{"compound": "Os3As2", "space_group": "P-3m1", "method": "GGA-PBEsol", "density of states within about 0.4 eV of the Fermi level [states/eV per atom]": 0.699}
{"compound": "BiTaO4", "space_group": "#30", "system": "gallium substitutional on bismuth, 1 of 4 replaced", "method": "MACE-MPA-0 (machine-learned potential)", "substitution energy [eV]": -0.42}
{"compound": "CrCu8", "space_group": "#139", "method": "OFR2", "calculated band gap [eV]": 0.00}
{"compound": "Hf3ZrS3Se5", "space_group": "P1", "system": "Cl substituting for Se (site 1 of 5), 1 in 10", "method": "GGA-PBEsol", "remark": "doubtful", "net spin moment of the cell [μB]": 0.000, "largest spin moment on one atom [μB]": 0.000}
{"compound": "MgPdF6", "space_group": "#148", "system": "(10-10) surface plane, 4.3 Å slab", "method": "r²SCAN", "ionization potential [eV]": 8.65}
{"compound": "ordered W0.5Mo0.5SSe", "space_group": "#31", "experiment": "W0.5Mo0.5SSe (alloy, P63/mmc): optical gap = 1.74 eV (nanostructure, UV-Vis absorbance)", "method": "TPSSh", "calculated widest gap near the Fermi level [eV]": 1.438, "calculated gap between filled and empty levels [eV]": 1.438}
{"compound": "CaLa2Pt2", "space_group": "#127", "system": "(101) surface plane, 14.4 Å slab", "method": "r²SCAN", "mean distance to the nearest neighbour [Å]": 2.940, "distance between the film's outermost nuclei [Å]": 13.38, "shortest distance between two atoms [Å]": 2.793}
{"compound": "V3Ni", "space_group": "#223", "system": "titanium substitutional on nickel, 1 of 8 replaced", "method": "r²SCAN", "substitution energy [eV]": 1.00}